Computed values

Formula; Symmetry; System; experiment; Theory; Remark; Result
CdSe; P6_3/mmc, #194; -; CdSe (P63mc): band gap = 1.7 eV (300 K); rSCAN; -; theoretical smallest direct gap 0.536 eV
SnAg2Cu; Fm-3m, #225; -; -; PET-MAD-S 1.6 (machine-learned potential); -; lowest optical phonon at the zone centre (negative if imaginary) 75.56 cm⁻¹
Ti2CGe MAX phase; -; at 12 gigapascals; Ti2CGe (211 MAX phase, P63/mmc) at ambient pressure: resistivity = 30 μΩ cm (300 K); PBEsol; -; phonon-limited resistivity at 300 K 12.1 μΩ cm
LiI; Fm-3m, #225; uniaxial strain ∥ [001]: +1%; LiI (Fm-3m): highest zone-centre phonon = 144 cm⁻¹ (film, far-infrared transmission); PBEsol; without LO-TO splitting; highest zone-center phonon 169 cm⁻¹
ordered Sc0.5Ga0.5N; P3m1, #156; (0001) plane strained biaxially by +2%; -; PBEsol; -; strain normal to the (0001) plane -2.801 %
C15 Rh2Sr; -; -; -; r2SCAN; -; "density of states within about 0.2 eV of the Fermi level 1.047 states/eV per atom; Drude plasma energy (mean over directions) 4.484 eV; resistivity times mean free path, ρλ (mean over directions) 9.454 10⁻¹⁶ Ω m²"
L21 AlRu2Nb; -; at 3 gigapascals; AlRu2Nb (Fm-3m) at ambient pressure: a = 6.15 Å (295 K, powder X-ray diffraction); PBEsol; -; "lattice constant a 6.100 Å; density 9.425 g/cm³; mean distance to the nearest neighbour 2.641 Å; shortest distance from Nb to its first shell of neighbours 2.641 Å; longest distance from Nb to its first shell of neighbours 2.641 Å; change in volume -1.156 %"
2H-GaAgO2; -; -; GaAgO2 (Pna21): volume = 13.59 Å³/atom (293 K, diffraction); r2SCAN; -; volume 12.0 Å³ per atom
ZnSe; -; (111) plane strained biaxially by +2%; unstrained ZnSe (F-43m): band gap = 2.58 eV (298 K, direct); LDA; -; theoretical band gap 0.89 eV
zincblende MgTe; -; -; -; r2SCAN; -; hole mass (harmonic mean over directions) 0.466 m_e
chalcopyrite SnZnAs2; -; -; band gap = 0.73 eV (chalcopyrite, at Γ); mBJ; -; theoretical smallest direct gap 0.777 eV
BAlP2; P3m1; -; -; PBEsol; -; "density 2.623 g/cm³; mean distance to the nearest neighbour 2.080 Å; lattice constant a 3.488 Å; lattice constant c 5.992 Å; mean distance from the B site to its 4 nearest neighbours 2.072 Å"